Formula	Symmetry	Case	Method	Remark	Result	lab value
TiNb2N3(010) surface	#63	thickness t = 15.3 Å	vdW-DF-C09	-	work function 3.3 eV	-
Pt4S3Se4Te	#6	nanosheet, 1L	PBE+D3(BJ)	-	mean distance to the nearest neighbour 2.459 Å; height between the outermost atoms 7.661 Å; lattice constant a 3.699 Å; lattice constant b 6.406 Å	-
PdCrSb2	-	thin film exposing the (10-10) face, approximately 7 Å thick, with As on the outermost Sb sites	DFT (PBE)	-	density of states within about 0.2 eV of the Fermi level 0.541 states/eV per atom; spin polarisation near the Fermi level 4.39 %; largest spin moment on one atom 2.879 μB	-
Mg2Zn5O7	#160	neutral O-site vacancy (VO) (site 1 of 7), 42-atom simulation cell, with respect to the elemental phases	r2SCAN meta-GGA	-	defect formation energy 5.8 eV	-
rutile tungsten dioxide	-	-	WC	-	density of states within about 0.2 eV of the Fermi level 0.265 states/eV per atom	-
TiVO4	#30	-	AM05	-	density of states within about 0.4 eV of the Fermi level 0.434 states/eV per atom; spin polarisation near the Fermi level 91.06 %; largest spin moment on one atom 0.749 μB	-
ilmenite-type manganese metastannate	#148	Cr replacing Sn (CrSn), substitution level 1/8	r2SCAN meta-GGA	-	substitution energy -1.0 eV	-
Li2CuO2 (lithium cuprate)	#71	neutral Li-on-Cu antisite defect (LiCu), 25-atom simulation cell	DFT (PBE)	-	mean outward shift of the defect site's first shell of neighbours 0.043 Å; largest shift of a host atom 0.084 Å	-
TiTaC2	#166	-	DFT (PBEsol)	-	lattice constant a 3.095 Å; lattice constant c 15.11 Å; density 10.05 g/cm³; mean distance to the nearest neighbour 2.179 Å; shortest distance between two atoms 2.173 Å	-
D03 Fe3Ni	-	-	WC	-	density of states within about 0.4 eV of the Fermi level 1.170 states/eV per atom; spin polarisation near the Fermi level -46.93 %; largest spin moment on one atom 2.610 μB	-
Y2Pt2BiSb	#160	-	DFT (PBE)	-	lattice constant a 4.721 Å; lattice constant c 23.17 Å	-
half-Heusler lithium zinc phosphide	-	-	MACE-MPA-0 (machine-learned potential)	-	volume 16 Å³/atom	volume = 16.08 Å³/atom (diffraction)
BiSbSe2Te	-	neutral Se-site vacancy (VSe) (next to 2 Bi and 1 Sb) in a sheet, 20-atom simulation cell	DFT-LDA	-	ionization energy 5.1 eV	-
InAl3N4	P3m1	neutral Al vacancy (site 1 of 3), 32-atom cell	HSE06 hybrid DFT	-	computed gap between filled and empty levels 0.105 eV; largest spin moment on one atom 0.519 μB	-
Sc2AlGaO6	#146	-	DFT (PBE)	doubtful: it includes the strain energy of another functional's geometry	energy of mixing from Sc3GaO6 and Al3GaO6 in the R3 structure 19.74 meV/atom	-
SeS3	P3121	-	PET-MAD-S 1.6+D3(BJ) (machine-learned potential)	-	energy of mixing from Se and S in the P3121 structure 25.05 meV/atom	-
SnSi2Ge3	P3m1	-	DFT (PBE)	-	bulk modulus 62 GPa	-
MoPt	-	thin film exposing the (100) face, thickness ≈ 9 Å, indexed as {0001} in the underlying hexagonal cell	DFT (PBE)	-	lattice constant a 2.749 Å; lattice constant b 4.968 Å; mean distance to the nearest neighbour 2.672 Å; height between the outermost atoms 6.741 Å	-
ordered Ta0.5Nb0.5N	#38	neutral Nb-on-Ta antisite defect (NbTa), +3% biaxial (11-20) strain, 32-atom supercell, elemental reference states	PET-OMAD-S (machine-learned potential)	-	defect formation energy -0.1 eV	-
Sc2In2AlGa3O12	#146	-	DFT-LDA	doubtful: it includes the strain energy of another functional's geometry	energy of formation -2.6 eV/atom	-
ordered TiTe0.25S0.75	#187	-	PET-MAD-S 1.6 (machine-learned potential)	-	energy of formation -1.4 eV/atom	-
TaSn3Se8	#10	neutral Sn interstitial (Sn_i), 24-atom simulation cell	vdW-DF2	-	density of states within about 0.4 eV of the Fermi level 0.306 states/eV per atom	-
1T-titanium diselenide	-	nanosheet, 4-layer	DFT-LDA	-	density of states within about 0.2 eV of the Fermi level 0.320 states/eV per atom	-
ZrRuN2(11-20) surface	#166	thickness t = 8.2 Å	DFT (PBEsol)	-	mean distance to the nearest neighbour 2.115 Å; distance between the film's outermost nuclei 6.506 Å; shortest distance between two atoms 2.071 Å	-